When Ta3Nb3C2N4 in C2 is calculated with BLYP (remark: doubtful: it includes the strain energy of another functional's geometry), the mixing energy relative to TaNbN2 and TaNbC2 in the C2 structure is -52.74 meV atom⁻¹.
We ran DFT-HSE06 on Ge5STe4 in Cm, No. 8 and found that its calculated band gap is 0.61 eV.
When NiAs-type CuSn(10-10) surface (14.6 Å thick) is calculated with rev-vdW-DF2, the work function is 4.47 eV.
We ran DFT-PBEsol on Pb2SSe(100) surface in Pmn21, No. 31 (6.4 Å thick) and found that its valence band maximum below the vacuum level is 4.51 eV.
When YSc2InN4 in I-4m2 is calculated with DFT-PBEsol, the calculated width of the largest electronic gap close to E_F is 0.662 eV and the calculated occupied-unoccupied gap is 0.662 eV.
When a (11-20)-oriented surface of VNbC2 (vanadium niobium carbide) in P-6m2, No. 187 (5.9 Å thick) is calculated with DFT-PBEsol, the net magnetization is 0.06 μ_B/atom.
We ran DFT-PBE on Sn3Si5 in R3m and found that its DOS within ~0.4 eV of E_F is 0.053 states/eV per atom.
We ran DFT (LDA) on Cu2O (copper oxide) in Pn-3m, No. 224 and found that its volume is 12.1 Å3/atom. In experiments on it, the volume is 12.97 Å³/atom (diffraction).
When a Fe atom occupying an Al lattice site (Fe(Al)) in Co-Rh-Al compound Co3RhAl4 in Im-3m, No. 229 (1/16 substitution) is calculated with SevenNet-0 (machine-learned potential), the substitution energy E_sub is 1.20 eV.
When the (100) surface of TaSiAs in P4/nmm (10.4 Å film) is calculated with r2SCAN+rVV10, the work function is 4.57 eV.
When SnHf3O8 (tin hafnium oxide) in P2, No. 3 is calculated with DFT-r2SCAN, the average distance from Hf to its 6 nearest neighbors is 2.086 angstrom.
We ran GLLB-SC on a sheet of Sn2SSe in Amm2 (2 layers) (remark: doubtful) and found that its calculated band gap is 1.42 eV.